First-principles data

| Formula | Space group | System | Functional | Remark | Result | experiment |
|---|---|---|---|---|---|---|
| O2V(B) | C2/m | - | DFT-PBEsol | - | DOS within ~0.4 eV of E_F 0.428 states/eV per atom; spin polarization around the Fermi energy 86.86 %; largest single-site spin moment (m_max) 1.161 μ_B | - |
| L12 GeNi3 | - | - | DFT-PBEsol | - | mean magnitude of the group velocity on the Fermi surface 1.632 10⁵ m/s; Voigt–Reuss–Hill shear modulus 99.02 GPa; VRH Young's modulus 258.4 GPa; C11 317.6 GPa; C12 172.5 GPa; C44 121.9 GPa | C11 = 263 GPa (L12), C12 = 143 GPa (L12), C44 = 103 GPa (single crystal) |
| CoFeGeV | F-43m | -0.75% uniaxial strain along [111] | LAK | doubtful | DOS within ~0.2 eV of E_F 0.337 states/eV per atom; mean magnitude of the group velocity on the Fermi surface 2.270 10⁵ m/s; spin polarization around the Fermi energy 22.99 %; largest single-site spin moment (m_max) 1.572 μ_B | - |
| AsNb4P3 | C2 | - | DFT-PBE | - | a-axis lattice constant 4.779 Å; unit-cell parameter b 11.51 Å; length of lattice vector c 4.779 Å; calculated density 6.819 g/cm3; mean nearest-neighbor separation 2.549 Å; ∠(a, c) of the conventional cell 90.45 deg | - |